Calculated properties

[DFT-LDA] monoclinic Sb7GaAs8 (space group Pm): volume = 23.9 Å³/atom
[GFN1-xTB (tight binding)] Mo3ReS8 (space group P-6m2) (remark: doubtful: it relaxed to a cell whose proportions differ from the given one's by over 8%): volume = 17.7 Å³/atom
[GGA-PBE] cubic TiNiF6 (space group Fm-3m): volume = 14.7 Å³/atom
[MACE-MPA-0 (machine-learned potential)] TiVCo2Si2 (space group P21/m), +2% biaxial strain in the (001) plane: volume = 12.9 Å³/atom
[PET-OMAD-S (machine-learned potential)] orthorhombic PbMgO2 (space group Amm2), (010) in-plane biaxial strain of -0.5%: volume = 14.1 Å³/atom
[optB88-vdW] CsCl-type MgPd (space group Pm-3m): volume = 16.0 Å³/atom; vs experiment: volume 15.78 Å³/atom (diffraction)
[SevenNet-0 (machine-learned potential)] tetragonal ordered Hf0.5Zr0.5GeO4 (space group I-4): volume = 10.7 Å³/atom
[PBEsol+D3(BJ)] zinc-blende Si0.5Ge0.5, under 2 GPa: volume = 20.3 Å³/atom
[r²SCAN] tetragonal ordered Hf0.5Ti0.5O2 (space group P-4m2): volume = 10.4 Å³/atom
[rev-vdW-DF2] K2PbClF6 (space group Fm-3m): volume = 21.6 Å³/atom
[PBE+D3(BJ)] HfMoS4 (space group P-6m2): volume = 19.2 Å³/atom
[GGA-PBEsol] tetragonal Sn2Rb2O5 (space group P4/mmm), ε_[100] = +2.4%, uniaxial: volume = 16.3 Å³/atom